CuAu-ordered AlGaAs₂ in P4̄m2; PET-OMAD-S (machine-learned potential); volume 23 Å³ per atom
Pt₃In₃Sn₂ intermetallic in Pmm2, (100) plane strained biaxially by +0.5%; GGA-PBE (remark: doubtful: the k-mesh, or the interpolation on it, may be too coarse); volume 23 Å³ per atom
Mo₄S₆SeTe in Pm, at p = 2 GPa; PBE+D3(BJ); volume 18 Å³ per atom
GaBS₂ in P6̄m2, (0001) plane strained biaxially by +1.2%; rev-vdW-DF2; volume 18 Å³ per atom
AuCuNiSn intermetallic in Pmm2; GGA-PBE; volume 16 Å³ per atom
BiSbSeTe₂ in C2/m, C2/m-ordered, unlike-pair fraction 56%; LDA; volume 30 Å³ per atom
Ti₃C₂ MXene in P6₃/mmc; r²SCAN; volume 12 Å³ per atom
ZrSi₃O₈ in Fmm2, (100) plane strained biaxially by -1.5%; CHGNet 0.3.0 (machine-learned potential); volume 21 Å³ per atom
vacancy-ordered double perovskite cesium hexachlorotungstate(IV) in Fm3̄m; GGA-PBEsol; volume 29 Å³ per atom [experiment: volume = 29.87 Å³/atom (293 K, diffraction)]
niobium iron antimonide (NbFeSb) in F4̄3m; r²SCAN+rVV10; volume 17 Å³ per atom
rubidium graphite (RbC₈) in P6/mmm, (0001) plane strained biaxially by -1.5%; GGA-PBEsol; volume 13 Å³ per atom
LaAlO3 in Imma, at 3 GPa; PET-OMAD-S+D3(BJ) (machine-learned potential); volume 11 Å³ per atom [experiment: LaAlO3 (Pm-3m) at ambient pressure: volume = 11.08 Å³/atom (diffraction)]
Ti₃PdSi₄ (titanium palladium silicide) in Pm, (001) plane strained biaxially by -1%; PET-MAD-S 1.6 (machine-learned potential); volume 15 Å³ per atom
BaPd₂As₂ (barium palladium arsenide) in I4/mmm, relaxed from C2/m; SevenNet-l3i5 (machine-learned potential); volume 22 Å³ per atom
In2PAs in P3m1; RPBE; volume 29 Å³ per atom
SnSiGe₂ in Pmm2; GGA-PBEsol; volume 20 Å³ per atom
Ge₃Si₃N₈ in Pm, (001) plane strained biaxially by +0.8%; PET-OMAD-S (machine-learned potential); volume 12 Å³ per atom
WMoSe₃Te in P3m1; rev-vdW-DF2; volume 22 Å³ per atom
indium arsenide (InAs) in P6₃/mmc; GGA-PBEsol; volume 23 Å³ per atom [experiment: InAs (F-43m): volume = 27.79 Å³/atom (diffraction)]
lanthanum tantalate (LaTaO₄) in Cmc2₁; CHGNet 0.3.0 (machine-learned potential); volume 14 Å³ per atom [experiment: volume = 13.72 Å³/atom (diffraction)]
WRh₃ intermetallic in P6₃/mmc, (0001) plane strained biaxially by +2%; SevenNet-l3i5 (machine-learned potential); volume 15 Å³ per atom [experiment: unstrained WRh3 (P63/mmc): volume = 14.00 Å³/atom (diffraction)]
In₃AlN₄ (indium aluminum nitride) in Pc; r²SCAN; volume 14 Å³ per atom
MoReSe₄ (molybdenum rhenium selenide) in P6̄m2, at p = 3 GPa; PBE+D3(BJ); volume 18 Å³ per atom
NaLaPb₂O₆ (sodium lanthanum lead oxide) in P4/mmm; MACE-MPA-0 (machine-learned potential); volume 15 Å³ per atom
hafnium monosilicide (HfSi) in P6₃/mmc, at p = 3 GPa; GGA-PBE; volume 20 Å³ per atom [experiment: HfSi (Pnma) at ambient pressure: volume = 16.97 Å³/atom (diffraction)]
tantalum trialuminide (TaAl₃) in P4/mmm; GGA-PBE; volume 17 Å³ per atom [experiment: TaAl3 (I4/mmm): volume = 15.75 Å³/atom (293 K, diffraction)]
BeHgZn₂Te₄ (beryllium mercury zinc telluride) in C2, (001) plane strained biaxially by +1.6%; SevenNet-0 (machine-learned potential); volume 30 Å³ per atom
LiAlCl4 in P-4m2; PBE+D3; volume 20 Å³ per atom [experiment: LiAlCl4 (P21/c): volume = 24.63 Å³/atom (diffraction)]
Cd₃HgTe₄ (cadmium mercury telluride) in R3m; GGA-PBEsol; volume 34 Å³ per atom
Cr₅MnSb₃ (chromium manganese antimonide) in Imm2; GGA-PBE; volume 18 Å³ per atom
ZrSi₅C₂Ge₄ in Cm; PET-OMat-S (machine-learned potential); volume 19 Å³ per atom
Ag₂AlGaSe₄ (silver aluminum gallium selenide) in I4̄2m; GGA-PBE; volume 25 Å³ per atom